formula & space group & system & expt. & functional & remark & result \\
\hline
cubic ZrAu$_2$Al & Fm$\bar{3}$m, No. 225 & Ti$_{Zr}$ center, 1 out of 8 & - & r2SCAN & - & unit cell dimension a 6.586 Å; average nearest-neighbor distance at the 8-coordinate dopant site 2.730 Å; volumetric strain based on volume per atom -1.096 % \\
orthorhombic TaNb$_2$Mo$_3$ (010) surface & Amm2, No. 38 & 8.0-Å-thick slab & - & HSE06 & - & DOS within ~0.2 eV of E$_F$ 0.722 states/eV per atom \\
Ca5P3H & P63/mcm & neutral Ar interstitial, 36-atom cell & - & r2SCAN & - & calculated maximum bandgap in the neighbourhood of the Fermi energy 1.163 eV; calculated E$_{gap}$ (HOMO-LUMO) 1.163 eV \\
monoclinic La$_2$CoSiGe & Cm, No. 8 & - & - & BEEF-vdW & - & DOS within ~0.4 eV of E$_F$ 0.842 states/eV per atom \\
Co2PtNi & P4/mmm & neutral Co-on-Ni antisite, 32-atom cell, from the pure elements & - & PBEsol & - & formation enthalpy 0.07 eV \\
cubic CrRuIrGa (110) surface & F$\bar{4}$3m, No. 216 & 10.5-Å-thick slab & - & BEEF-vdW & not the ground state & magnetization M 0.52 Bohr magnetons per atom \\
tetragonal FeTi$_2$Si$_2$ & P4/mbm, No. 127 & - & - & PBEsol & - & enthalpy of formation -0.77 eV atom⁻¹ \\
tetragonal Ti$_4$CrGe$_3$ & I4/mcm, No. 140 & - & - & HSE06 & - & DOS within ~0.4 eV of E$_F$ 0.416 states/eV per atom \\
Ta2MnRu3 & P4/mmm & - & - & MACE-MPA-0 (machine-learned potential) & - & mean atomic volume 15.3 Å^3/atom \\
Chevrel-phase Mo$_3$S$_4$ & - & - & band gap = 0 eV (Mo6PbS8 type, a metal, no gap) & HSE06 & - & calculated maximum bandgap in the neighbourhood of the Fermi energy 0.597 eV; calculated E$_{gap}$ (HOMO-LUMO) 0.000 eV \\
rhombohedral VSn$_2$Se$_6$ & R$\bar{3}$, No. 148 & 2D sheet, thickness of 2 layers & - & HSE12s & not the ground state; doubtful & DOS within ~0.2 eV of E$_F$ 0.216 states/eV per atom \\
Ga4S3Te3 & Cm & sheet, 1 layer & - & r2SCAN+D3(BJ) & - & E$_{vac}$ − E$_F$ 4.97 eV \\
La2Au & Pnma & (001) surface, 18.8 Å film & - & HSE06 & - & DOS within ~0.2 eV of E$_F$ 0.798 states/eV per atom \\
hexagonal Ni$_6$InSb & P$\bar{6}$m2, No. 187 & H$_{i}^{0}$ center, 24 atoms per supercell, pure elements as reference & - & PBEsol & - & formation enthalpy -0.42 eV \\
monoclinic GaAl$_2$As$_3$ & Pm, No. 6 & V$_{As}^{0}$ center (site 1 of 6), calculated in a cell of 24 atoms & - & r2SCAN & - & calculated E$_{gap}$ (HOMO-LUMO) 0.000 eV \\
CuAu-type NbIr & - & Ag$_{Nb}$ center, 1 out of 16 & - & PBEsol & - & ΔE$_{sub}$ 1.76 eV \\
tetragonal UBiTe (100) surface & P4/nmm, No. 129 & 8.7-Å-thick slab & - & vdW-DF2 & - & magnetization M 0.88 Bohr magnetons per atom \\
NaH & Fm-3m & - & volume = 14.53 Å³/atom (diffraction) & r2SCAN+D3(BJ) & - & mean atomic volume 13.3 Å^3/atom \\
Sc6As2S & C2/m & - & - & PBEsol & - & mean atomic volume 19.7 Å^3/atom \\
Ba2Ag6As5 & I4/mmm & neutral Ba vacancy, 26-atom cell, from the pure elements & - & optB88-vdW & doubtful: it includes the strain energy of another functional's geometry & formation enthalpy 3.63 eV \\
monoclinic Sc$_6$SiS$_5$ & C2/m, No. 12 & Ge$_{Si}$ center, 1 out of 4 & - & r2SCAN+SOC & - & DOS within ~0.4 eV of E$_F$ 0.431 states/eV per atom \\
K2Li2SeTe & P4mm & Sb substituting for Te, 1 in 4 & - & LDA & doubtful & total magnetization of the cell 0.320 μ_B; maximum local spin moment 0.077 μ_B \\
tetragonal Hf$_3$Ge$_2$ & P4/mbm, No. 127 & - & - & optB88-vdW & - & DOS within ~0.4 eV of E$_F$ 0.674 states/eV per atom \\
ScBi2SbTe6 & Pm & - & - & HSE06+D3(BJ) & - & calculated maximum bandgap in the neighbourhood of the Fermi energy 0.966 eV; calculated E$_{gap}$ (HOMO-LUMO) 0.966 eV \\
tetragonal IrRh$_2$Zn & I4/mmm, No. 139 & - & - & PET-OMAD-S (machine-learned potential) & without LO-TO splitting & top zone-centre optical mode 236 1/cm \\
monoclinic ordered Si$_{1.5}$Ge$_{0.5}$C (010) surface & Cm, No. 8 & 9.3-Å-thick slab & - & PBEsol & - & surface formation energy 1.35 J m⁻² \\
monoclinic MnRuBi$_2$P$_2$ & Pm, No. 6 & - & - & PBEsol+SOC & - & magnetization M 0.46 Bohr magnetons per atom \\
monoclinic Nb$_2$Te$_3$ (010) surface & C2/m, No. 12 & 3.6-Å-thick slab & - & HSE06 & - & E$_{vac}$ − E$_{VBM}$ 5.05 eV \\
triclinic Cd$_4$MgZn$_3$O$_8$ & P1, No. 1 & - & - & r2SCAN & - & mean bond length at the Mg site for 4-fold coordination 1.971 Å \\
Pt2Al3 & P-3m1 & Zr substituting for Al (6-fold site), 1 in 18 & - & HSE06 & - & ΔE$_{sub}$ 1.19 eV \\
orthorhombic MgCoAs (110) surface & Pnma, No. 62 & 5.0-Å-thick slab & - & HSE06 & - & magnetization M 0.45 Bohr magnetons per atom \\
Pd9SnPb2 & P-3m1 & - & - & PBEsol & - & DOS within ~0.4 eV of E$_F$ 0.456 states/eV per atom; mixing enthalpy with respect to Pm$\bar{3}$m Pd$_3$Sn and Pm$\bar{3}$m Pd$_3$Pb 1.599 meV/atom \\